Computed values

Calculations on orthorhombic AlGa2NP2 (Imm2) (at p = 2 GPa) with DFT-r2SCAN yield an average volume per atom of 16.4 Å³/atom.
Calculations on cubic inverse perovskite Ca3GeO (uniaxially strained by -0.75% along [001]) with DFT-HSE06 yield an average volume per atom of 20.9 Å³/atom. In the lab, unstrained Ca3GeO (Pm-3m) shows a volume of 21.14 Å³/atom (diffraction).
Calculations on Nb3Ir (Pm-3n) with SCAN yield an average volume per atom of 16.8 Å³/atom. When Nb3Ir (Pm-3n) is measured, the volume is 16.92 Å³/atom (diffraction).
With DFT (LDA), we obtain for orthorhombic Ni4SnY (Cmmm) an average volume per atom of 14.3 Å³/atom.
With DFT-PBEsol, we obtain for tetragonal Ba3Se6Ti2 (I4/mmm) an average volume per atom of 27.9 Å³/atom.
With DFT-PBEsol, we obtain for tetragonal BiTi2 (I4/mmm) (+1% isotropic strain within the (100) plane) an average volume per atom of 19.8 Å³/atom.
With PET-OMat-S (machine-learned potential), we obtain for hexagonal Ga2Mg (P6/mmm) an average volume per atom of 19.0 Å³/atom. In the lab, Ga2Mg (P63/mmc) shows a volume of 19.01 Å³/atom (diffraction).
Calculations on tetragonal BaLa2Te5Zn (I4/mcm) with SG4 yield an average volume per atom of 31.5 Å³/atom.
Calculations on PdCd (Pm-3m) with PET-MAD-S 1.6 (machine-learned potential) yield an average volume per atom of 16.8 Å³/atom. Experiment gives PdCd (P4/mmm) a volume of 16.64 Å³/atom (diffraction).
With r2SCAN+SOC, we obtain for tetragonal CuMg2Sc (P4mm) an average volume per atom of 19.6 Å³/atom.
With N12, we obtain for tetragonal CuOSeY (P4/nmm) an average volume per atom of 15.8 Å³/atom.
With EAM (force field), we obtain for tetragonal PdTa (P4/nmm) (+3% isotropic strain within the (001) plane) an average volume per atom of 17.3 Å³/atom.
Calculations on trigonal Al2Ba3MoO9 (P-3m1) (at p = 2 GPa) with DFT-PBEsol yield an average volume per atom of 12.0 Å³/atom.
With DFT-HSE06, we obtain for tetragonal AuCu2PSe4 (I-42m) an average volume per atom of 21.8 Å³/atom.
With DFT-HSE06, we obtain for tetragonal Nb3Ti (P4/nmm) an average volume per atom of 17.6 Å³/atom.
Calculations on cubic Al4HfSc (F-43m) with DFT-PBEsol yield an average volume per atom of 17.3 Å³/atom.
With PET-MAD-S 1.6 (machine-learned potential), we obtain for monoclinic C3Mg2 (C2/m) (-1.5% isotropic strain within the (100) plane) an average volume per atom of 10.7 Å³/atom.
With DFT-PBEsol, we obtain for tetragonal BaCu4Pt2 (I4/mmm) an average volume per atom of 15.8 Å³/atom.
Calculations on trigonal AsGa6N5 (P31m) with GFN1-xTB (tight binding) yield an average volume per atom of 14.3 Å³/atom.
With r2SCAN+SOC, we obtain for rhombohedral CuSr2Zn (R3m) an average volume per atom of 32.8 Å³/atom.
Calculations on AlAs with DFT (LDA) yield an average volume per atom of 22.4 Å³/atom. When it is measured, the volume is 22.67 Å³/atom (diffraction).
Calculations on Hf2Zr2C (P4/mmm) with DFT-PBEsol yield an average volume per atom of 18.7 Å³/atom.
Calculations on cubic perovskite FeO3Sr (Pm-3m) with DFT (LDA) yield an average volume per atom of 10.5 Å³/atom.
Calculations on trigonal CaI6MgV (P312) with rVV10 yield an average volume per atom of 35.7 Å³/atom.